Computed values

formula & space group & measured & theory & result \\
\hline
orthorhombic GeO2 & Pna2_1, #33 & GeO2 (α-quartz type, P3121): refractive index = 1.695 (in the basal plane), refractive index = 1.735 (along c) & DFT (r2SCAN) & refractive indices for light polarised (along a) 1.646; refractive indices for light polarised (along b) 1.635; refractive indices for light polarised (along c) 1.637 \\
CdIn4P4S & R3m & - & r²SCAN and r²SCAN+rVV10 & refractive indices for light polarised (across c) 2.975; refractive indices for light polarised (along c) 2.931 \\
WS2 & P-6m2 & WS2 (P63/mmc): refractive index = 3.75 (at 1550 nm, in the basal plane, spectroscopic ellipsometry); WS2 (layered, uniaxial, P63/mmc): refractive index = 2.44 (at 1550 nm, along c, spectroscopic ellipsometry) & DFT (r2SCAN) & refractive indices for light polarised (across c) 3.583; refractive indices for light polarised (along c) 2.191 \\
rhombohedral CsF3Pb & - & CsF3Pb (Pm-3m): refractive index = 1.599 (powder, at 589 nm, grain immersion) & DFT (r2SCAN) & refractive indices for light polarised (across c) 1.667; refractive indices for light polarised (along c) 1.670 \\
tetragonal ordered Sn0.25Ge0.25Si0.5 & I-42d, #122 & - & DFT (r2SCAN) & refractive indices for light polarised (across c) 3.773; refractive indices for light polarised (along c) 3.755 \\
rhombohedral cadmium selenide (CdSe) & R3m, #160 & CdSe (hexagonal, 6mm, P63mc): refractive index = 2.452 (single crystal, at 10000 nm, along c); CdSe (wurtzite, P63mc): refractive index = 2.5 (at 1400 nm, in the basal plane, 300 K) & DFT (r2SCAN) & refractive indices for light polarised (across c) 2.529; refractive indices for light polarised (along c) 2.539 \\
monoclinic CdCu2S2Se2Si & C2, #5 & - & DFT (r2SCAN) & refractive indices for light polarised (at θ = 63° from z and φ = 180° from x) 2.722; refractive indices for light polarised (along b) 2.744; refractive indices for light polarised (at θ = 27° from z and φ = 0° from x) 2.776 \\
monoclinic BaNa2O6Si2 & P2_1, #4 & - & DFT (r2SCAN) & refractive indices for light polarised (at θ = 77° from z and φ = 180° from x) 1.605; refractive indices for light polarised (along b) 1.617; refractive indices for light polarised (at θ = 13° from z and φ = 0° from x) 1.626 \\
rhombohedral bismuth scandium oxide (BiScO3) & R3m, #160 & - & DFT (r2SCAN) & refractive indices for light polarised (across c) 2.212; refractive indices for light polarised (along c) 2.138 \\
rhombohedral cobalt aluminum oxide (CoAl3O6) & R3, #146 & - & DFT (r2SCAN) & refractive indices for light polarised (across c) 2.037; refractive indices for light polarised (along c) 2.034 \\
tetragonal magnesium gallium telluride (MgGa2Te4) & I-42m, #121 & - & DFT (r2SCAN) & refractive indices for light polarised (across c) 2.869; refractive indices for light polarised (along c) 2.762 \\
Ag2HgSiS4 & I-42m & - & DFT (r2SCAN) & refractive indices for light polarised (across c) 2.663; refractive indices for light polarised (along c) 2.545 \\